Calculated properties

Crystal, Symmetry, Functional, Remark, Result, experimental value
monoclinic ordered NiGe0.375Si0.625, Pm, PET-OMat-S (machine-learned potential), -, G_VRH 57.61 GPa; VRH Young's modulus 153.5 GPa; ν (Hill average) 0.332; aggregate compressional wave velocity V_P 5.814 km s⁻¹; polycrystalline shear wave velocity 2.917 km s⁻¹; elastic Debye temperature θ_D 417.6 K, -
tetragonal FeAu2Ni, P4/mmm, PET-OMat-S (machine-learned potential), not the ground state, G_VRH 35.30 GPa; VRH Young's modulus 98.13 GPa; stiffness matrix element C11 195.6 GPa; stiffness matrix element C12 111.5 GPa; stiffness matrix element C13 140.7 GPa; stiffness matrix element C33 159.4 GPa, -
wurtzite zinc monoxide, -, GGA-PBE, -, G_VRH 41.10 GPa; VRH Young's modulus 111.5 GPa; stiffness matrix element C11 188.4 GPa; stiffness matrix element C12 107.4 GPa; stiffness matrix element C13 93.76 GPa, "shear modulus = 46 GPa (polycrystal, 298 K), Young's modulus = 123.5 GPa (polycrystal, 298 K), C11 = 207 GPa (wurtzite, 298 K), C12 = 121.1 GPa (single crystal), C13 = 105.1 GPa (zincite, single crystal, 298 K)"
monoclinic PdNi3Si4, Pm, SevenNet-l3i5 (machine-learned potential), -, G_VRH 43.38 GPa; VRH Young's modulus 119.5 GPa; ν (Hill average) 0.378; aggregate compressional wave velocity V_P 5.892 km s⁻¹; polycrystalline shear wave velocity 2.612 km s⁻¹; elastic Debye temperature θ_D 374.3 K, -
cubic perovskite potassium trifluoronickelate, Pm-3m, GGA-PBE, -, G_VRH 38.47 GPa; VRH Young's modulus 98.66 GPa; largest local spin magnetic moment μ_spin 1.540 μ_B; ν (Hill average) 0.282; aggregate compressional wave velocity V_P 5.738 km s⁻¹; polycrystalline shear wave velocity 3.160 km s⁻¹, "shear modulus = 45.6 GPa (cubic perovskite, 298 K, Hill average of measured single-crystal elastic constants, ultrasonic pulse), ordered moment = 2.2 μB (cubic, for Ni, 4.2 K), Poisson's ratio = 0.273 (cubic perovskite, 298 K, Hill average of measured single-crystal elastic constants, ultrasonic pulse), longitudinal speed of sound = 6.049 km/s (perovskite, 298 K, Hill average of measured single-crystal constants, ultrasonic pulse), transverse speed of sound = 3.382 km/s (perovskite, 298 K, Hill average of measured single-crystal constants, ultrasonic pulse)"
face-centered cubic titanium, -, EAM (force field), -, G_VRH 34.02 GPa; VRH Young's modulus 91.53 GPa; stiffness matrix element C11 119.9 GPa; stiffness matrix element C12 87.82 GPa; stiffness matrix element C44 55.99 GPa; ν (Hill average) 0.345, "Ti (P63/mmc): shear modulus = 46 GPa (ultrasonic pulse-echo), Poisson's ratio = 0.34 (>99% purity); Ti (hcp, P63/mmc): Young's modulus = 110 GPa"
galena (lead monosulfide), Fm-3m, GGA-PBE, -, G_VRH 30.40 GPa; VRH Young's modulus 76.61 GPa; stiffness matrix element C11 125.9 GPa; stiffness matrix element C12 16.81 GPa; stiffness matrix element C44 20.12 GPa, "shear modulus = 33 GPa (cubic, polycrystal, 293 K, isotropic average from single-crystal data), Young's modulus = 68.95 GPa (polycrystal, PECS sintered, resonant ultrasound spectroscopy), C11 = 127 GPa (galena, single crystal, 298 K), C12 = 29.8 GPa (cubic), C44 = 25 GPa (single crystal)"
SrCdSnH2, P3m1, GGA-PBEsol, -, G_VRH 28.24 GPa; VRH Young's modulus 68.92 GPa; stiffness matrix element C11 98.68 GPa; stiffness matrix element C12 36.66 GPa; stiffness matrix element C13 20.86 GPa; stiffness matrix element C33 46.81 GPa, -
zincblende Si0.5Ge0.5, -, GGA-PBE, -, G_VRH 57.02 GPa; VRH Young's modulus 136.1 GPa; stiffness matrix element C11 131.8 GPa; stiffness matrix element C12 45.19 GPa; stiffness matrix element C44 68.52 GPa, -
monoclinic CaZn3O4, Pm, MACE-MPA-0 (machine-learned potential), -, G_VRH 27.72 GPa; VRH Young's modulus 76.52 GPa, -
ZnCuSn2O6, Cm, MACE-MPA-0+D3(BJ) (machine-learned potential), doubtful: it relaxed to a cell whose proportions differ from the given one's by over 8%, G_VRH 31.61 GPa; VRH Young's modulus 82.95 GPa; ν (Hill average) 0.312; aggregate compressional wave velocity V_P 4.310 km s⁻¹; polycrystalline shear wave velocity 2.253 km s⁻¹; elastic Debye temperature θ_D 324.8 K, -
In2TeS, Fdd2, PET-MAD-S 1.6 (machine-learned potential), -, G_VRH 15.12 GPa; VRH Young's modulus 37.84 GPa; ω_max(Γ) of the simulation cell 310.8 cm⁻¹; energy relative to the Pmn21 ordering -12.10 meV per atom; ν (Hill average) 0.251; aggregate compressional wave velocity V_P 2.879 km s⁻¹, -
trigonal GeSi3C3Sn, P3m1, PET-OMAD-S (machine-learned potential), -, G_VRH 66.62 GPa; VRH Young's modulus 172.2 GPa; stiffness matrix element C11 223.5 GPa; stiffness matrix element C12 84.49 GPa; stiffness matrix element C13 85.24 GPa; stiffness matrix element C33 299.6 GPa, -
cubic perovskite ScLaO3, -, revPBE, -, G_VRH 92.29 GPa; VRH Young's modulus 230.0 GPa; stiffness matrix element C11 308.1 GPa; stiffness matrix element C12 72.31 GPa; stiffness matrix element C44 78.28 GPa, -
trigonal HgBe3S3Se, P3m1, PET-OMat-S+D3(BJ) (machine-learned potential), -, G_VRH 42.53 GPa; VRH Young's modulus 108.1 GPa; stiffness matrix element C11 126.0 GPa; stiffness matrix element C12 47.53 GPa; stiffness matrix element C13 44.02 GPa; stiffness matrix element C33 194.3 GPa, -
orthorhombic ordered Sr0.5Ca1.5ZnAs2, Amm2, PET-MAD-S 1.6 (machine-learned potential), -, G_VRH 14.17 GPa; VRH Young's modulus 37.80 GPa; ν (Hill average) 0.334; aggregate compressional wave velocity V_P 3.938 km s⁻¹; polycrystalline shear wave velocity 1.966 km s⁻¹; elastic Debye temperature θ_D 214.0 K, -